* PaPt3 (space group P63/mmc): DFT (PBEsol) K0 231 GPa
* Fe2CoNi (space group P4/mmm): MACE-MPA-0 (machine-learned potential) K0 181 GPa
* InGaS2 (space group R3m): PET-OMAD-S+D3(BJ) (machine-learned potential) K0 39 GPa
* Mo2WS3Se3 (space group Cm): SevenNet-l3i5+D3(BJ) (machine-learned potential) K0 62 GPa
* SnGe2SeTe2 (space group Cm): PET-OMat-S (machine-learned potential) K0 29 GPa
* LuYO3 (space group C2/m): MACE-MPA-0+D3(BJ) (machine-learned potential) K0 159 GPa
* NiCo4Fe5 (space group P4/mmm): EAM (force field) K0 174 GPa
* matlockite-type BaFCl (space group P4/nmm): DFT (PBE) K0 41 GPa [observed: bulk modulus = 45 GPa (powder, high-pressure X-ray diffraction)]